At the PET-OMAD-S (machine-learned potential) level, ordered Hf0.5Zr0.5 in P-6m2 (-1.5% isotropic strain within the (0001) plane) (remark: without LO-TO splitting) shows a highest optical phonon frequency at Γ of 138 cm⁻¹. At the PW91 level, AlB5N6 in Cm (at 8 GPa) shows a theoretical band gap of 4.65 eV. According to PET-MAD-S 1.6 (machine-learned potential), CdSnHg2S4 in Pmmm has a wavenumber of the lowest-lying optical phonon at the Brillouin zone centre (negative if imaginary) of -74.85 cm⁻¹. According to PBE+D3(BJ), Al4TeSe2S in P3m1 has a V/N of 25.1 A^3/atom. According to GFN1-xTB (tight binding), B6N5As in Cm (remark: doubtful) has a harmonic average of the effective mass of holes over crystal directions of 0.533 m_0. According to PBEsol, ZrSi2N4 in P2_1/m has a volumetric mass density of 3.899 g cm⁻³, an average nearest-neighbor distance of 1.783 angstrom, an a-axis length of 7.914 angstrom, a length of lattice vector b of 3.052 angstrom, a c-axis lattice parameter of 7.928 angstrom and a lattice parameter β (conventional cell) of 115.2 deg. At the LDA level, GeAs2S2Te2 in I-4m2 shows an average DOS within approximately ±0.2 eV of the Fermi level of 0.557 states/eV per atom. According to HSE06@PBE, a sheet of In4SSe5 has an electron affinity (EA) of 5.61 eV. According to PBE, a two-dimensional structure of YCBr has an a-axis length of 3.793 angstrom, a length of lattice vector b of 7.037 angstrom, an average nearest-neighbor distance of 2.184 angstrom and a geometric thickness (center to center of the outermost atoms) of 6.667 angstrom. At the PBE level, MnFePtNi in Pmm2 (+1% isotropic strain within the (010) plane) (remark: doubtful) shows an average DOS within approximately ±0.4 eV of the Fermi level of 0.947 states/eV per atom, a largest local spin magnetic moment μ_spin of 3.504 μB, a strain energy of 1.073 meV/atom and a mean in-plane normal stress in the tension-positive convention of 1.366 GPa. According to PBEsol, ordered PbS0.5Se0.5 in P-4m2 (remark: doubtful: the gap is so narrow that the bands may be inverted) has a harmonic average of the effective mass of holes over crystal directions of 0.557 m_0. According to r2SCAN+D3(BJ)-ATM, BiPO5 in Cc has a theoretical band gap of 2.62 eV. According to PBEsol, LaYSc2O6 in P-3m1 (+3.6% [11-20]/[0001] shear strain) has a me* of 0.95 m_0. At the PBE0 level, KAgBr2 in P-3m1 (at p = 1 GPa) shows a theoretical band gap of 3.79 eV. According to optB88-vdW, 2H-WSe2 (+2.4% isotropic strain within the (0001) plane) has a strain energy of 15.54 meV/atom and a mean in-plane normal stress in the tension-positive convention of 4.718 GPa. As measured, InSb (F-43m) has a Knoop hardness of 2.16 GPa, a longitudinal speed of sound of 3.59 km/s (293 K), a transverse speed of sound of 1.91 km/s (293 K) and a Debye temperature of 202.5 K (zincblende, from elastic constants, referred to 0 K). At the PBE level, zinc-blende InSb shows a theoretical Vickers hardness (Hv, empirical model) of 2.959 GPa, a polycrystalline longitudinal elastic wave velocity vl of 3.429 km/s, a polycrystalline shear wave velocity of 1.897 km/s and an elastic Debye temperature θD of 190.5 K. At the PBE level, W2MoO9 in P4/mmm (at p = 1.5 GPa) (remark: doubtful) shows an average DOS within approximately ±0.4 eV of the Fermi level of 0.102 states/eV per atom. At the rev-vdW-DF2 level, ordered W0.5Mo0.5Te2 in P3m1 shows a configurational energy (P-3m1 ordering taken as zero) of 0.005 meV/atom. At the PBE level, HfZr2Nb2N5 in I4mm shows an average DOS within approximately ±0.2 eV of the Fermi level of 0.347 states/eV per atom. According to PBE, Ta4Co7Ag in C2/m has an average DOS within approximately ±0.4 eV of the Fermi level of 1.321 states/eV per atom. According to PBEsol, BeHfSi in P63/mmc has a V/N of 13.8 A^3/atom. According to PBE, ordered Hg0.8Zn0.2S in R3m (-1.6% isotropic strain within the (10-10) plane) has a V/N of 25.1 A^3/atom. Experiment gives Fe (bcc, Im-3m) a Young's modulus of 197 GPa. Experiment gives Fe (α, Im-3m) a shear modulus of 82 GPa (293 K). Experiment gives Fe (γ (fcc), Fm-3m) an ordered moment of 0.7 μB (for Fe, approximate, metastable γ-Fe at low temperature). According to PBEsol, Fe in Fm-3m (remark: doubtful) has a Hill-averaged shear modulus GH of 193.7 GPa, a Young's modulus E in the Hill approximation of 482.9 GPa, a C11 of 475.1 GPa, a C12 of 238.3 GPa, a C44 of 269.5 GPa and a largest local spin magnetic moment μ_spin of 0.389 μB. According to PET-OMAD-S (machine-learned potential), HfPtGe2 in Pmn2_1 (+2% isotropic strain within the (001) plane) has a V/N of 17.6 A^3/atom.